Calculated properties

51R-silicon carbide (R3m, no. 160), (0001) biaxial strain, ε = +1.5%
functional: r²SCAN
cell length a: 3.124 Å
lattice parameter c: 128.1 Å
mass per unit volume: 3.138 g cm⁻³
average distance from each atom to its closest neighbor: 1.892 Å
distance from carbon to the closest atom in its first coordination shell: 1.890 Å
first-shell C bond distance (max.): 1.908 Å
experiment: unstrained SiC (51R, R3m): a = 3.073, c = 128.17 Å, density = 3.218 g/cm³ (300 K)

C2HfN3Nb4 (R3m, no. 160), under 8 GPa pressure
functional: GGA-PBEsol
cell length a: 3.107 Å
lattice parameter c: 38.19 Å
mass per unit volume: 9.611 g cm⁻³
average distance from each atom to its closest neighbor: 2.184 Å

As4Ca3In2 (Pnnm, no. 58), (010) biaxial strain, ε = -3%
functional: GGA-PBEsol
cell length a: 6.322 Å
b-axis lattice constant: 16.34 Å
lattice parameter c: 4.196 Å
mass per unit volume: 4.977 g cm⁻³
average distance from each atom to its closest neighbor: 2.717 Å
distance from arsenic to the closest atom in its first coordination shell: 2.609 Å
experiment: As4Ca3In2 (Pnnm): a = 6.595 Å (crystal structure determination, on the paper's own axes); unstrained As4Ca3In2 (orthorhombic): density = 4.69 g/cm³ (calculated from X-ray cell)

LiH4GaO4 (P2/m)
functional: PBE+D3(BJ)
cell length a: 4.563 Å
b-axis lattice constant: 3.138 Å
lattice parameter c: 5.322 Å
mass per unit volume: 3.153 g cm⁻³
average distance from each atom to its closest neighbor: 1.186 Å
cell angle beta (conventional cell): 90.84 degrees